First-principles data

r2SCAN run on cubic LaAlO3 finished: ε_inf = 4.45, frequency of the lowest Γ-point optical mode = 156 1/cm, maximum phonon frequency ω_max at Γ (with NAC) = 741 1/cm; vs observed: LaAlO3 (perovskite, R-3c): electronic permittivity 4.51 (single crystal, FTIR reflectivity with factorized TO-LO fit)
r2SCAN run on Rb2Sb4S7 (space group P21/c) finished: ε_inf = 7.30
PBEsol+U, on the structure from r2SCAN+U run on In3VO6 (space group Ia-3) finished: ε_inf = 5.07
HSE06, on the structure from r2SCAN+U run on Na6Ni3MnSb2O12 (space group P2) finished: ε_inf = 3.37
r2SCANh run on Ca2Nb2O7 (space group Cmcm) finished: ε_inf = 4.31, frequency of the lowest Γ-point optical mode = -159 1/cm, maximum phonon frequency ω_max at Γ (with NAC) = 907 1/cm
r2SCANh run on Na2Ti6O13 (space group C2/m) finished: ε_inf = 4.50, frequency of the lowest Γ-point optical mode = 59 1/cm, maximum phonon frequency ω_max at Γ (with NAC) = 1024 1/cm
r2SCAN0 run on Rb3TlBe2F8 (space group P-3m1) finished: ε_inf = 2.06, frequency of the lowest Γ-point optical mode = -62 1/cm, maximum phonon frequency ω_max at Γ (with NAC) = 946 1/cm
HSEsol run on Ag2Al2Te3Se (space group C2) finished: ε_inf = 7.02, frequency of the lowest Γ-point optical mode = 34 1/cm, maximum phonon frequency ω_max at Γ (with NAC) = 360 1/cm
HSE06 run on Gd6WO12 (space group R-3) finished: ε_inf = 4.12, frequency of the lowest Γ-point optical mode = 83 1/cm, maximum phonon frequency ω_max at Γ (with NAC) = 803 1/cm, average polar-mode frequency ⟨ω⟩ = 152 1/cm, largest principal refractive index = 2.05
HSE06, on the structure from r2SCAN+U run on CuMg2V2O8 (space group P21/c) finished: ε_inf = 3.86
r2SCANh run on chalcopyrite CdSiAs2 (space group I-42d) finished: ε_inf = 10.51, frequency of the lowest Γ-point optical mode = 53 1/cm, maximum phonon frequency ω_max at Γ (with NAC) = 409 1/cm; vs observed: electronic permittivity 11.6 (in the basal plane)
HSE06, on the structure from r2SCAN+U+rVV10 run on MnWO4 (space group P2/c) finished: ε_inf = 4.81; vs observed: electronic permittivity 5.48 (monoclinic wolframite-type, single crystal, along b, 10 K, polarized infrared reflectivity)
r2SCAN run on AgCuZnGeTe4 (space group I-4) finished: ε_inf = 13.15, frequency of the lowest Γ-point optical mode = 39 1/cm, maximum phonon frequency ω_max at Γ (with NAC) = 223 1/cm, largest principal static dielectric constant = 15.8
r2SCAN run on ZnSc2O4 (space group Fd-3m) finished: ε_inf = 4.15, frequency of the lowest Γ-point optical mode = 117 1/cm, maximum phonon frequency ω_max at Γ (with NAC) = 674 1/cm, average polar-mode frequency ⟨ω⟩ = 303 1/cm
r2SCANh run on K2SrTi10O22 (space group Cm) finished: ε_inf = 4.57, frequency of the lowest Γ-point optical mode = 57 1/cm, maximum phonon frequency ω_max at Γ (with NAC) = 991 1/cm
r2SCANh run on thortveitite-type In2Ge2O7 finished: ε_inf = 3.41, frequency of the lowest Γ-point optical mode = 38 1/cm, maximum phonon frequency ω_max at Γ (with NAC) = 1082 1/cm
r2SCANh run on KHgP3O9 (space group P212121) finished: ε_inf = 2.60, frequency of the lowest Γ-point optical mode = 36 1/cm, maximum phonon frequency ω_max at Γ (with NAC) = 1327 1/cm
r2SCAN run on BaO2 (space group Pa-3) finished: ε_inf = 3.25, lowest optical phonon frequency = -24 1/cm, maximum phonon frequency ω_max at Γ (with NAC) = 873 1/cm
r2SCAN run on SrMg2Ga2N4 (space group Cm) finished: ε_inf = 5.47, frequency of the lowest Γ-point optical mode = 88 1/cm, maximum phonon frequency ω_max at Γ (with NAC) = 737 1/cm, average polar-mode frequency ⟨ω⟩ = 152 1/cm
HSE06 run on Cd2Ge7O16 (space group P-4b2) finished: ε_inf = 3.35, frequency of the lowest Γ-point optical mode = 36 1/cm, maximum phonon frequency ω_max at Γ (with NAC) = 910 1/cm
r2SCAN0 run on La4Zn3O9 (space group Pnma) finished: ε_inf = 4.05, frequency of the lowest Γ-point optical mode = 28 1/cm, maximum phonon frequency ω_max at Γ (with NAC) = 698 1/cm
r2SCAN0 run on YPtF7 (space group P21/c) finished: ε_inf = 2.42, frequency of the lowest Γ-point optical mode = 68 1/cm, maximum phonon frequency ω_max at Γ (with NAC) = 695 1/cm
r2SCAN run on Ti3Sn7O20 (space group Cmmm) finished: ε_inf = 4.80, frequency of the lowest Γ-point optical mode = 76 1/cm, maximum phonon frequency ω_max at Γ (with NAC) = 772 1/cm, average polar-mode frequency ⟨ω⟩ = 265 1/cm
HSEsol run on zinc-blende AlSb finished: ε_inf = 9.98, frequency of the lowest Γ-point optical mode = 323 1/cm, maximum phonon frequency ω_max at Γ (with NAC) = 344 1/cm; vs observed: electronic permittivity 10.24 (cubic)
r2SCANh run on Ge3P4 (space group P-43m) finished: ε_inf = 12.48, frequency of the lowest Γ-point optical mode = 109 1/cm, maximum phonon frequency ω_max at Γ (with NAC) = 397 1/cm
HSE06, on the structure from r2SCAN+U run on NiAlTeO6 (space group Pc) finished: ε_inf = 5.06
HSE06+D3 run on La3Sc5O12 (space group Ia-3d) finished: ε_inf = 3.86, frequency of the lowest Γ-point optical mode = 82 1/cm, maximum phonon frequency ω_max at Γ (with NAC) = 743 1/cm
HSE06, on the structure from r2SCAN+U run on Mg2VO3 (space group Immm) finished: ε_inf = 3.68
r2SCANh run on MgTiN2 (space group R-3m) finished: ε_inf = 8.93, frequency of the lowest Γ-point optical mode = -47 1/cm, maximum phonon frequency ω_max at Γ (with NAC) = 734 1/cm
HSE06, on the structure from r2SCAN run on normal spinel MnGa2O4 finished: ε_inf = 3.71
r2SCAN run on Ca2V2O7 (space group P-1) finished: ε_inf = 3.61, frequency of the lowest Γ-point optical mode = 58 1/cm, maximum phonon frequency ω_max at Γ (with NAC) = 983 1/cm
r2SCANh run on Mg2HgZn2Se5 (space group I-4m2) finished: ε_inf = 5.74, frequency of the lowest Γ-point optical mode = 28 1/cm, maximum phonon frequency ω_max at Γ (with NAC) = 347 1/cm